First-principles data

* pyrochlore Sn2Ta2O7: r2SCAN+D4 formation energy -2.41 eV per atom
* olivine-type Mg2GeSe4: HSE06 lattice parameter a 13.536 angstrom, b 7.836 angstrom, unit-cell parameter c 6.330 angstrom
* Cu3CdTi4O12 (Im-3, cubic): PBE0 calculated bandgap energy 4.02 eV
* Sc3CrO6 (R-3, rhombohedral): r2SCAN0 calculated bandgap energy 6.52 eV
* cubic perovskite SrTiO3: HSE06 lattice parameter a 3.895 angstrom; vs observed: a = 3.9 Å (cubic perovskite, ceramic, 298 K, powder XRD)
* NbS2Cl2 (C2/m), on the r2SCAN+rVV10 structure: G0W0 from HSE06 calculated bandgap energy 3.14 eV; vs observed: band gap = 1.89 eV (single crystal, 298 K, indirect, optical absorption)
* Tl3AsSe3 (R3m, rhombohedral): r2SCANh calculated bandgap energy 1.46 eV; vs observed: band gap = 1.3 eV
* rutile CoF2: r2SCANh (remark: in its own antiferromagnetic order) net magnetic moment μ 0.00 μ_B/atom
* rock-salt MnO (Fm-3m): MS2 calculated bandgap energy 1.07 eV; vs observed: band gap = 3.6 eV
* gamma′-Ni3Al (Pm-3m): LAK longitudinal sound speed 6.33 km/s, transverse speed of sound 3.51 km/s, Debye characteristic temperature 505 K; vs observed: Debye temperature = 360 K (X-ray diffraction)
* cubic TaC: vdW-DF2 bulk elastic modulus 285 GPa; vs observed: bulk modulus = 344 GPa (room-temperature experiment of Brown et al. 1966)
* zinc-blende BP (F-43m): HSE06+D3 highest zone-center phonon frequency with LO-TO splitting 871 cm^-1, ν_LO(Γ) 871 cm^-1; vs observed: zone-centre LO phonon = 829 cm⁻¹ (zincblende)
* rocksalt RbI (Fm-3m, cubic): PET-OMAD, Reuss's bound at 300 K, on a structure that the potential relaxed and DFT didn't bulk elastic modulus 8 GPa; vs observed: bulk modulus = 11.08 GPa (NaCl structure, 298 K, from single-crystal elastic constants)
* layered perovskite Sr2RuO4 (I4/mmm): revPBE+D3 shear modulus (isotropic average) 63.8 GPa, Young's modulus (isotropic average) 166 GPa, aggregate Poisson's ratio 0.301, elastic constant C11 237 GPa, elastic constant C12 137 GPa, elastic constant C13 68.5 GPa; vs observed: shear modulus = 66.8 GPa (a Voigt average, at room temperature, from the elastic constants, on a single crystal), C11 = 232 GPa (single crystal, 300 K, resonant ultrasound spectroscopy), C12 = 128 GPa (single crystal, 4 K, pulse-echo ultrasound), C13 = 71 GPa (300 K, resonant ultrasound spectroscopy)
* PbTaSe2 (P-6m2, hexagonal): r2SCAN0 lattice parameter a 3.443 angstrom, unit-cell parameter c 9.371 angstrom; vs observed: a = 3.44, c = 9.35 Å (diffraction)
* chromite (FeCr2O4): r2SCAN+rVV10 elastic constant C33 259 GPa, elastic constant C44 79.2 GPa, elastic constant C66 79.2 GPa; vs observed: C44 = 117 GPa (chromite, spinel, single crystal, 298 K)